- (110)-oriented B2 VRu surface [Pm-3m, No. 221], 6.3 Å thin film: WC density of states within about 0.2 eV of the Fermi level 1.000 states/eV per atom
- (11-20)-oriented MgInVCl6 surface [P312, No. 149], 9.5 Å thin film: r²SCAN+rVV10 (remark: doubtful: the result may have an error that comes from the set-up or the analysis) largest spin moment on one atom 1.836 μB
- (010)-oriented Ru2Co3Ni2 surface [Cm, No. 8], 5.3 Å thin film: HSE06 net magnetic moment 1.65 μB per atom
- In5GaAs4Sb2 [Pmm2, No. 25], neutral As-site vacancy (V_As) (site 2 of 4), 24 atoms per supercell, pure elements as reference: PBEsol+D3(BJ) (remark: doubtful: it includes the strain energy of another functional's geometry) formation energy 2.60 eV
- AsSeCl [C2/m, No. 12]: LDA hole mass (harmonic mean over directions) 0.824 m_e
- Ti3SnN [Cmcm, No. 63]: PBEsol density of states within about 0.4 eV of the Fermi level 0.622 states/eV per atom
- (001)-oriented CoPSe surface [P2_13, No. 198], 11.0 Å thin film: HSEsol electron affinity 4.65 eV
- RbLiH2Br3Cl [P1]: PBEsol mean electron effective mass 0.39 electron masses
- Fe6IrGa [R-3m, No. 166], neutral Fe-on-Ga antisite defect (Fe_Ga), 32 atoms per supercell, pure elements as reference: PBEsol formation energy 0.47 eV
- orthorhombic LaScO3: r²SCAN50 calculated widest gap near the Fermi level 9.557 eV, calculated gap between filled and empty levels 9.557 eV [expt.: band gap = 6.0 eV (onset of optical conductivity)]
- YFBr2, neutral Y vacancy in a sheet, 36-atom cell: HSE12s (remark: doubtful: the run may have ended in a false, metastable or unconverged electronic or spin state) calculated widest gap near the Fermi level 1.974 eV, calculated gap between filled and empty levels 1.835 eV, largest spin moment on one atom 0.188 μB
- Fe3Al2Si3 [P-1, No. 2], Hf substitutional on Fe (Hf_Fe) (12-fold site), sublattice concentration 1/12: SCAN+rVV10 (remark: doubtful: it includes the strain energy of another functional's geometry) substitution energy 3.83 eV
- MgPt4Pd4 [I4/mmm, No. 139], neutral Pt-on-Pd antisite defect (Pt_Pd), 27 atoms per supercell, pure elements as reference: r2SCAN formation energy -0.07 eV
- Cs3F2Cl [P-3m1, No. 164]: r²SCAN+rVV10 mean electron effective mass 0.42 electron masses
- Cu2AgAuGa4O8 [C2/m, No. 12]: MACE-MPA-0 (machine-learned potential) volume 12.0 Å³ per atom
- double perovskite MgLa2ZrO6: MACE-MPA-0 (machine-learned potential) (remark: without LO-TO splitting) highest zone-center phonon frequency 641 cm⁻¹